[r2SCAN+rVV10] C14H15ClHg2I2N2OS in No. 2: Bader partial charge averaged over N sites = -1.31 e, Bader partial charge averaged over H sites = 0.09 e, Bader partial charge averaged over Hg sites = 0.65 e, Bader partial charge averaged over C sites = 0.10 e, Bader partial charge averaged over O sites = -1.34 e, Bader partial charge averaged over S sites = 1.27 e
[r2SCAN+U] AcB4Mo3O12 in No. 155: formation energy from the elements = -2.62 eV/atom
[HSE06] Ag3K7O8 in No. 1: calculated bandgap = 2.71 eV
[r2SCAN] PuNi3-type Fe3Th: G-modulus = 46.9 GPa, Young's modulus = 123 GPa, Poisson ratio = 0.31, ρ = 10.1 g/cm3, modulus of hydrostatic compression = 108 GPa, elastic anisotropy (universal index) = 0.27
[r2SCAN+rVV10] INbO2 in No. 62: G-modulus = 29.2 GPa, Young's modulus = 72.2 GPa, Poisson ratio = 0.24, ρ = 5.42 g/cm3, modulus of hydrostatic compression = 34.7 GPa, elastic anisotropy (universal index) = 3.3
[r2SCAN] Ga2Ge3Sr2 in No. 63: imaginary dielectric function ε2 (interband only) at 0.5 eV = 65, imaginary dielectric function ε2 (interband only) at 0.75 eV = 52, imaginary dielectric function ε2 (interband only) at 1 eV = 38, imaginary dielectric function ε2 (interband only) at 1.25 eV = 30, imaginary dielectric function ε2 (interband only) at 1.5 eV = 24, imaginary dielectric function ε2 (interband only) at 2 eV = 20
[r2SCAN+rVV10] CsAg3Ca4Br12 in Im-3: shortest Ag–Br bond length = 2.77 angstrom, shortest Ca–Br bond length = 2.86 angstrom, shortest Cs–Br bond length = 3.84 angstrom
[HSE06] Ba2O5W in No. 62: calculated smallest direct band-gap energy Eg,dir = 4.33 eV, calculated band gap including spin-orbit coupling = 4.25 eV, calculated smallest same-k valence-to-conduction gap with SOC = 4.30 eV; vs experiment: band gap = 3.9 eV (powder, UV-vis diffuse reflectance)
[r2SCAN+U] Mn5O16Ti3 in No. 8: B/G = 1.76, compressional wave velocity = 7.62 km s⁻¹, shear sound velocity = 4.33 km s⁻¹, Debye velocity = 4.81 km s⁻¹, Debye temperature = 653 K, minimum lattice thermal conductivity κ_min = 1.9 W/mK
[r2SCAN] Ag2F6Sr in No. 63: single-crystal elastic constant C44 = 7.2 GPa, single-crystal elastic constant C55 = 6.0 GPa, single-crystal elastic constant C66 = 16.1 GPa
[r2SCAN+rVV10] C6H8Cl2N4 in No. 15: electron occupation of the 2p subshell per carbon atom = 2.8, centroid of the occupied C 2p PDOS (E_VBM = 0) = -5.46 eV, electron occupation of the 1s subshell per hydrogen atom = 0.6, centroid of the occupied H 1s PDOS (E_VBM = 0) = -7.66 eV, electron occupation of the 2p subshell per nitrogen atom = 3.3, centroid of the occupied N 2p PDOS (E_VBM = 0) = -6.77 eV
[r2SCAN] BaBiMgO6Sr in No. 216: O magnetic moment = 0.17 μ_B
[r2SCAN+SOC] InIrMgTi in No. 216: energy separation of the spin-split valence bands = 0.00 meV, conduction-band spin splitting Δc = 16 meV, conduction-band spin-splitting constant α = 0.14 eV Å
[r2SCAN] Nd3AgSiS7 in P63: energy separation between the two highest valence bands = 0.00 eV
[r2SCAN+rVV10] As2Sr2Zn in No. 187: strontium 4d density of states at the Fermi energy per eV per strontium atom = 0.074, zinc 3d density of states at the Fermi energy per eV per zinc atom = 0.00, arsenic 4s density of states at the Fermi energy per eV per arsenic atom = 0.006, arsenic 4p density of states at the Fermi energy per eV per arsenic atom = 0.18
[r2SCAN] AlAu4Li3 in No. 139: CIE L* = 91, color coordinate a* = -1, CIELAB b* (+ yellow, − blue) = 1, C* (CIELAB color) = 1
[r2SCAN] Cu6Mg6Y in No. 71: ratio of absorption cross-section to particle volume for a small sphere suspended in water at wavelengths of 400 to 700 nm = 25 μm²/μm³, ratio of absorption cross-section to particle volume for a small sphere suspended in water at wavelengths of 700 to 1350 nm = 2.3 μm²/μm³
[HSE06] Cl6KMgSc in No. 163: calculated smallest direct band-gap energy Eg,dir = 5.80 eV, calculated band gap including spin-orbit coupling = 5.76 eV
[r2SCAN+U] CoMg14O16Zn in No. 123: formation energy from the elements = -2.85 eV/atom
[r2SCAN] In6LaPd6 in No. 71: Bader partial charge averaged over La sites = 1.45 e, Bader partial charge averaged over Pd sites = -0.57 e, Bader partial charge averaged over In sites = 0.33 e
[r2SCAN] Y3Ni2PtIn3 in P-62m: electron occupation of the 4d subshell per yttrium atom = 2.1, centroid of the occupied Y 4d PDOS (EF = 0) = -2.07 eV, electron occupation of the 3d subshell per nickel atom = 8.9, centroid of the occupied Ni 3d PDOS (EF = 0) = -1.56 eV, electron occupation of the 5d subshell per platinum atom = 9.0, centroid of the occupied Pt 5d PDOS (EF = 0) = -3.40 eV
[HSE06] zinc hydroxide phosphate in No. 58: calculated bandgap = 5.16 eV
[r2SCAN] PdPtGe2 in P-3m1: electron occupation of the 4p subshell per germanium atom = 2.6, centroid of the occupied Ge 4p PDOS (EF = 0) = -3.91 eV
[r2SCAN+U] CoCuF6Na2 in No. 14: shortest Cu–F bond length = 1.90 angstrom, shortest Co–F bond length = 1.97 angstrom, shortest Na–F bond length = 2.26 angstrom